Computed values

Within HSE06 hybrid DFT, BaMg2AgIn in I4mm is found to have a cell volume per atom of 28.9 Å³ per atom.
KTaO3 in R-3 was studied in DFT (PBEsol), where its cell volume per atom equals 15.1 Å³ per atom. Measurements on KTaO3 (Pm-3m) find a volume of 12.69 Å³/atom (298 K, diffraction).
Within vdW-DF-cx, SiSe₂ in P-3m1 is found to have a cell volume per atom of 21.3 Å³ per atom. Experiment gives SiSe2 (Ibam) a volume of 28.25 Å³/atom (diffraction).
V₃Re in Fm-3m was studied in DFT (PBEsol), where its cell volume per atom equals 13.2 Å³ per atom.